formula & symmetry & theory & result & measured \\
\hline
tetragonal AgGaTe$_2$ & I-42d & DFT-HSE06 & calculated minimum direct band gap 1.25 eV; calculated band gap including spin-orbit coupling 1.02 eV & band gap 1.32 eV, band gap 1.32 eV (chalcopyrite, 300 K) \\
rhombohedral GaGe$_2$AsTe$_6$ & R3 & DFT-HSE06 & calculated minimum direct band gap 1.12 eV & - \\
YSbSe3 & Pnma & DFT-r2SCAN & calculated minimum direct band gap 1.55 eV & - \\
Pt2SnO6 & P-31m & DFT-HSE06 & calculated minimum direct band gap 2.11 eV & - \\
tetragonal GeSiSe$_4$ & I-4 & DFT-HSE06 & calculated minimum direct band gap 2.90 eV; mass density 4.18 g/cm3 & - \\
cubic Au$_2$S & Pn-3m & DFT-HSE06 & calculated minimum direct band gap 2.81 eV & - \\
rhombohedral Pb$_2$ZrGeO$_6$ & R3m & DFT-HSE06 & calculated minimum direct band gap 3.88 eV & - \\
ZnO2 & Pa-3 & r²SCANh & calculated minimum direct band gap 4.20 eV; mass density 5.64 g/cm3; energy relative to the most stable decomposition products 225 meV/atom & density 5.6 g/cm³ (cubic, X-ray density, Z = 4) \\